Simulation summary

Within SevenNet-0 (machine-learned potential), Hf2Ru2AsP (P-6) (-1% biaxial strain in the (0001) plane) is found to have a volume of 15.8 Å³ per atom.
GaAlNAs (Pm) was studied in PBEsol, where its density of states N(E) averaged over approximately EF ± 0.4 eV equals 0.057 states/eV per atom.
When ZrN (Fm-3m) is measured, the C44 is 138 GPa (295 K, neutron scattering), the Poisson's ratio is 0.25 and the Debye temperature is 515 K (calorimetric). Within AM05, rock-salt ZrN is found to have a C44 of 119.7 GPa, a polycrystalline Poisson's ratio ν (Hill average) of 0.256, an aggregate compressional wave velocity VP of 8.037 km s⁻¹, a speed of sound (shear waves, polycrystal) of 4.605 km s⁻¹ and a Debye temperature ΘD from the average sound velocity of 669.6 K.
tetradymite-type Sb2SeTe2 (R-3m) was studied in PBE+D3(BJ), where its lowest optical phonon frequency at Γ (imaginary shown as negative) equals 49.35 cm⁻¹.
Experiment gives Fe0.5Pd0.5 (alloy, Fm-3m) a saturation moment per atom of 1.604 μB. Within WC, L10 FePd (P4/mmm) is found to have a net magnetic moment μ of 1.62 μB per atom.
Within MEAM (force field), intermetallic NiAl7 (I4/mmm) is found to have a lowest optical phonon frequency at Γ (imaginary shown as negative) of 130.0 cm⁻¹.
Within HSE06, Sr2ScNbO6 (Pmm2) is found to have a theoretical direct gap Eg,dir of 2.812 eV.
skutterudite CeRu4P12 (at 2 GPa) was studied in LDA, where its volume equals 14.7 Å³ per atom.
Within PBEsol, Ca3Ag3P2Bi (P-6) is found to have a lowest optical phonon frequency at Γ (imaginary shown as negative) of 71.90 cm⁻¹.
GaAl3As3P (R3m) was studied in LDA, where its theoretical direct gap Eg,dir equals 1.380 eV.
As measured, YPt3 (Pm-3m) has a volume of 16.93 Å³/atom (diffraction). AuCu3-type YPt3 was studied in PET-OMat-S (machine-learned potential), where its volume equals 17.5 Å³ per atom.
GaAlAsSb (R3m) (-2% biaxial strain in the (0001) plane) was studied in PBE+D3(BJ) (remark: without LO-TO splitting), where its highest optical phonon frequency at Γ equals 366 cm⁻¹.